DFT results

Within r²SCAN, a sheet of CdSn$_5$O$_6$ (-0.8% in-plane biaxial strain) (remark: doubtful) is found to have a CBM depth below vacuum of 3.31 eV.
Within PET-MAD-S 1.6+D3(BJ) (machine-learned potential), C$_2$H$_6$Cl$_2$SO in P2$_1$ (at a pressure of 6 GPa) is found to have a frequency of the lowest Γ-point optical mode (negative values denote imaginary frequencies) of 56.61 cm⁻¹.
Within HSE03, La2TbAg in Imm2 (remark: not the ground state; doubtful: it includes the strain energy of another functional's geometry) is found to have an energy relative to the I4/mmm phase of 65.97 meV/atom.
Within PET-OMAD-S (machine-learned potential), CsAgBr$_2$ in P4/nmm is found to have a Voigt–Reuss–Hill shear modulus of 4.38 GPa, a modulus of elasticity (Hill average) of 12.18 GPa, a C$_{11}$ of 24.39 GPa, a C$_{12}$ of 23.55 GPa, a C$_{13}$ of 9.44 GPa and a C$_{33}$ of 33.45 GPa.
Within PET-OMat-S (machine-learned potential), HfTa$_2$Fe$_3$ in P4/mmm is found to have a bulk elastic modulus of 189 GPa.
Within r²SCAN, Mg$_2$ZrTiO$_6$ in R3 is found to have a computed minimum vertical band gap of 4.008 eV.
HfTi$_2$VN$_4$ in Cm was studied in PBEsol, where its net magnetization equals 0.00 Bohr magnetons per atom.
Within LDA, VTe2 in P63mc (at 2 GPa) (remark: doubtful) is found to have a net magnetization of 0.00 Bohr magnetons per atom.
Within PBEsol+DMFT, TaNb2Si6 in I212121 (I212121 order with 33% unlike pairs) is found to have a computed E$_{gap}$ of 0.00 eV.
xenon (Xe) in Fm$\bar{3}$m was studied in HSE06+D3, where its atomic volume equals 71.8 Å3/atom.
PtTaNbTe$_6$ in Cm was studied in mBEEF, where its computed E$_{gap}$ equals 0.00 eV.
vanadium pentafluoride (VF$_5$) in P4/n was studied in optB88-vdW, where its atomic volume equals 13.2 Å3/atom. Experimentally, VF5 (Pnma) has a volume of 14.16 Å³/atom (diffraction).
molybdenum diphosphide (MoP$_2$) in C2/m (-2.4% axial strain in the [001] direction) was studied in r²SCAN+SOC, where its mean density of states in a window of roughly ±0.2 eV centred on E$_F$ equals 0.267 states/eV per atom, its strain energy equals 8.651 meV/atom and its uniaxial normal stress (compression negative) equals -7.447 GPa.
LaPtGaN in P4/nmm (+1.2% axial strain in the [100] direction) was studied in PBEsol, where its atomic volume equals 17.3 Å3/atom.
Within TASK, TiSeO in P31 (on the lattice of GeSeO) is found to have a CBM effective mass of 2.43 mₑ.
Within r²SCANh, ZnGa$_3$AsTe$_4$ in P1 (fixed ZnIn$_3$AsTe$_4$ cell) is found to have a computed E$_{gap}$ of 1.26 eV.
Al$_2$Ga$_2$S$_5$Se in C2 (biaxially strained by +1.5% in the (001) plane) was studied in PBEsol, where its harmonic mean of the directional hole effective masses equals 0.639 mₑ, its strain energy equals 4.648 meV/atom and its average in-plane stress (tensile positive) equals 2.804 GPa.
Within MACE-MPA-0 (machine-learned potential), Pb$_3$ZnSSe$_3$ in Cm (fixed Pb$_3$CdSSe$_3$ cell) is found to have a Voigt–Reuss–Hill shear modulus of 14.31 GPa, a modulus of elasticity (Hill average) of 35.48 GPa, a Poisson's ratio (Voigt–Reuss–Hill average) of 0.240, a longitudinal sound speed in the polycrystalline material of 2.416 km s⁻¹, a transverse elastic wave velocity in the polycrystal of 1.413 km s⁻¹ and a Debye temperature derived from elastic moduli of 154.2 K.
Within PBEsol+DMFT, Mn$_3$WO$_6$ in R$\bar{3}$ (-0.5% axial strain in the [11$\bar{2}$0] direction) (remark: not the ground state) is found to have a computed E$_{gap}$ of 2.79 eV.
Rb2Pb2AsP in R3m was studied in PBEsol, where its CBM effective mass equals 0.44 mₑ.
Ge$_4$SeTe$_3$ in Cm (biaxially strained by -1.2% in the (001) plane) was studied in r²SCAN, where its atomic volume equals 26.5 Å3/atom.
AuAlTe$_2$ in I$\bar{4}$2d was studied in r²SCAN, where its CBM effective mass equals 0.08 mₑ.
Within SevenNet-0 (machine-learned potential), NaVS2 in R3m (+2% uniaxial strain along [11-20], other dimensions held) (remark: not the ground state) is found to have a strain energy of 1.577 meV/atom and a uniaxial normal stress (compression negative) of 1.385 GPa.
Within SOGGA11, Pt$_{16}$BiSb in C2/m is found to have a computed E$_{gap}$ of 0.00 eV.